DFT results

Calculations on Sn₃SiO₈ (Cmmm, #65) with PBE0 yield a calculated band-gap energy of 3.78 eV.
Calculations on CrAl₂B₂ (Imm2, #44) with DFT-HSE06 (remark: doubtful: the step to a band edge, which was taken from another method's bands, may not hold here) yield a calculated band-gap energy of 0.00 eV.
As measured, unstrained ZrO2 (P21/c) has a band gap of 5.5 eV. With DFT-HSE06, we obtain for anatase-type ZrO₂ ((110) plane strained biaxially by -3%) a calculated band-gap energy of 5.41 eV.
Calculations on In₂AlP₂As (Cm, #8) (+2% strain along the [010] axis, no transverse cell relaxation) with DFT-r2SCAN yield a calculated band-gap energy of 1.39 eV.
Calculations on TaVCSi (R3m, #160) with MS2 yield a calculated band-gap energy of 0.00 eV.
Experimentally, In5P3As2 (alloy, F-43m) has a band gap of 0.93 eV (film, 4 K, photoluminescence). With PBE+D3(BJ), we obtain for In₅P₃As₂ (Cm, #8) a calculated band-gap energy of 0.23 eV.
Calculations on LaFeAl₂O₆ (P4/mmm, #123) with optB88-vdW yield a calculated band-gap energy of 0.00 eV.
Calculations on SnSi₃ (P3m1, #156) ([112̄0], [0001] shear strain component = +4.5%) with optB88-vdW yield a calculated band-gap energy of 0.00 eV.
When ScPb2NbO6 (alloy, Pm-3m) is measured, the band gap is 3.2 eV (optical absorption edge). Calculations on ScPb₂NbO₆ (P4/mmm, #123) with DFT-PBE yield a calculated band-gap energy of 1.43 eV.
With revPBE, we obtain for ScTaNb₂Mn₂ (Imm2, #44) (under 5 GPa pressure) a calculated band-gap energy of 0.00 eV.
Calculations on Al6AsP2Sb3 (Cm) (-0.8% uniaxial strain along [001]) with DFT-PBE yield a calculated band-gap energy of 0.37 eV.
With DFT-PBEsol, we obtain for PbHgSSe (R3m, #160) a calculated band-gap energy of 0.00 eV.
Calculations on Ga₄TeSeS₂ (P3m1, #156) with DFT-HSE06 yield a calculated band-gap energy of 0.84 eV.
Calculations on Ba₂ScNbO₆ (P4/mmm, #123) with DFT-PBE yield a calculated band-gap energy of 0.57 eV.
Calculations on SnSi3C4 (Cm) with GFN1-xTB (tight binding) yield a calculated band-gap energy of 0.00 eV.
With DFT-PBEsol, we obtain for CsRbBa₂I₆ (P4/mmm, #123) (under 2 GPa pressure) a calculated band-gap energy of 3.42 eV.
Calculations on a sheet of Sn2SeS3 (+0.75% biaxial strain in its plane) with HSE06@PBE yield a calculated band-gap energy of 1.97 eV.
With DFT-PBEsol, we obtain for Hf₅ZrN₆ (P6̄m2, #187) (under 4 GPa pressure) a calculated band-gap energy of 0.00 eV.
Calculations on a two-dimensional (2D) nanosheet of Ge₂NBr with PW91 yield a calculated band-gap energy of 0.74 eV.
Calculations on HfSnO₄ (Cmmm, #65) (biaxially strained by +3% in the (001) plane, cell otherwise fixed) with HSE06@PBE yield a calculated band-gap energy of 3.71 eV.
Calculations on SrCaAl₂O₆ (P4/mmm, #123) (-0.75% uniaxial strain parallel to [001]) with DFT-PBEsol yield a calculated band-gap energy of 0.00 eV.
As measured, unstrained La2O3 (P-3m1) has a band gap of 6.0 eV. With HSE06@PBE, we obtain for hexagonal La2O3 (P-3m1) (+0.75% uniaxial strain along [1-100]) a calculated band-gap energy of 5.65 eV.
In the lab, GeO2 (amorphous) shows an optical gap of 5.63 eV. Calculations on ideal beta-cristobalite GeO2 (Fd-3m) with HSEsol yield a calculated band-gap energy of 4.56 eV.
Measurements on InSe (P-6m2) find a band gap of 1.31 eV (4 K, near-band-edge photoluminescence peak). Calculations on ε-InSe with optB86b-vdW yield a calculated band-gap energy of 0.22 eV.
Calculations on Sc₃In₂AlN₆ (P3m1, #156) with GW (G0W0@PBE) yield a calculated band-gap energy of 1.67 eV.
Calculations on Sn₃PtS₈ (C2/m, #12) with DFT-HSE06 yield a calculated band-gap energy of 1.68 eV.
With HSE06@PBE, we obtain for LuGaO₃ (P6₃/mmc, #194) (biaxially strained by +1% in the (0001) plane, cell otherwise fixed) a calculated band-gap energy of 4.27 eV.
Calculations on Ge3Si (P-6m2) (-1% uniaxial strain along [0001]) with DFT-PBEsol yield a calculated band-gap energy of 0.00 eV.
Calculations on Cd4S3Se (Pm) with DFT (LDA) yield a calculated band-gap energy of 0.67 eV.
Calculations on SrSc₂TiO₆ (Pmc2₁, #26) with DFT-PBEsol yield a calculated band-gap energy of 2.28 eV.
Calculations on ScB₅N₆ (P6̄m2, #187) (using the AlB₅N₆ cell parameters) with optB88-vdW yield a calculated band-gap energy of 0.00 eV.
With DFT-PBE, we obtain for HfTiC2 (R-3m) (-0.75% biaxial strain in the (0001) plane) a calculated band-gap energy of 0.00 eV.